Computed values

compound & space group & system & lab value & theory & remark & result \\
\hline
orthorhombic monocalcium ferrite (CaFe$_2$O$_4$) & Cmcm, No. 63 & uniaxially strained by +2% along [001] & - & rigid-ion Morse (force field) & - & E$_{strain}$ 2.925 meV/atom; uniaxial stress (tension positive) 4.484 GPa \\
monoclinic Al$_4$CdO$_7$ & C2/c, No. 15 & [100] axis strained by +2.4%, remaining dimensions unchanged & - & PET-OMAD-S (machine-learned potential) & - & E$_{strain}$ 3.978 meV/atom; uniaxial stress (tension positive) 4.288 GPa \\
rhombohedral zinc silicon nitride (ZnSiN$_2$) & R3m, No. 160 & - & - & GGA-PBEsol & - & elastic stiffness coefficient c$_{13}$ 98.24 GPa; elastic stiffness coefficient c$_{33}$ 371.8 GPa; elastic stiffness coefficient c$_{44}$ 80.10 GPa; Poisson's ratio ν$_H$ in the Hill approximation 0.287; isotropic aggregate V$_P$ 8.019 km s⁻¹; v$_t$ (polycrystal) 4.382 km s⁻¹ \\
cubic cesium hexachloroiridate & Fm$\bar{3}$m & - & - & GGA-PBE & - & magnetic moment per atom 0.11 μ_B/atom \\
cubic ScY$_3$P$_4$ & Pm$\bar{3}$m, No. 221 & - & - & r²SCAN & - & shear modulus (VRH average) 64.70 GPa; modulus of elasticity (Hill average) 157.1 GPa; elastic stiffness coefficient c$_{11}$ 210.1 GPa; elastic stiffness coefficient c$_{12}$ 32.48 GPa; elastic stiffness coefficient c$_{44}$ 52.24 GPa; Poisson's ratio ν$_H$ in the Hill approximation 0.214 \\
monoclinic WHfO$_4$ & Pc, No. 7 & applied [001]–[010] shear of +2.25% & - & BLYP & doubtful: the average over energy may be far from the value at the Fermi level itself, and can even change the other way & density of states within about 0.4 eV of the Fermi energy 0.356 states/eV per atom \\
WHfS$_2$Se$_2$ & - & two-dimensional structure & - & GGA-PBE & doubtful: it includes the strain energy of another functional's geometry & E$_{form}$ -0.86 eV/atom \\
rhombohedral AlIn$_3$Sb$_2$As$_2$ & R3m, No. 160 & - & - & r²SCAN+rVV10 & doubtful: it includes the strain energy of another functional's geometry & E$_{form}$ -0.26 eV/atom \\
trigonal tritin tetranitride (Sn$_3$N$_4$) & P31c, No. 159 & - & - & PET-OMAD-S (machine-learned potential) & - & V/N 16.9 A^3/atom \\
hexagonal ScB$_2$N$_3$ & P6$_3$/mcm, No. 193 & - & - & rev-vdW-DF2 & - & E$_{form}$ -1.04 eV/atom \\
CaTiO3 & P4mm & - & CaTiO3 (Pnma): volume 11.18 Å³/atom (298 K, diffraction) & GGA-PBE & - & V/N 12.8 A^3/atom \\
trigonal ZnCu$_3$S$_4$ & P3m1, No. 156 & - & - & LDA & - & V/N 16.9 A^3/atom \\
monoclinic AlYN$_2$ & C2/m, No. 12 & - & - & GGA-PBEsol & - & hole eff. mass (directional harmonic avg.) 0.518 m₀; shear modulus (VRH average) 95.47 GPa; modulus of elasticity (Hill average) 233.8 GPa; Poisson's ratio ν$_H$ in the Hill approximation 0.225; isotropic aggregate V$_P$ 7.378 km s⁻¹ \\
trigonal ordered AlAs$_{0.5}$Sb$_{0.5}$ & P3m1, No. 156 & at the lattice parameters of Ga$_2$AsSb & - & GGA-PBEsol & without LO-TO splitting & highest-frequency Γ mode without LO–TO splitting 361 cm^-1 \\
Ti3AlB & Pm-3m & on the lattice of Ti3AlC & - & AM05 & - & density of states within about 0.2 eV of the Fermi energy 0.561 states/eV per atom \\
cubic perovskite lead(II) titanate & - & under 8 GPa & PbTiO3 (tetragonal, P4mm) at ambient pressure: highest zone-centre phonon 794 cm⁻¹ (single crystal, A1(LO3) mode, Raman) & PET-OMat-S (machine-learned potential) & without LO-TO splitting & highest-frequency Γ mode without LO–TO splitting 505 cm^-1 \\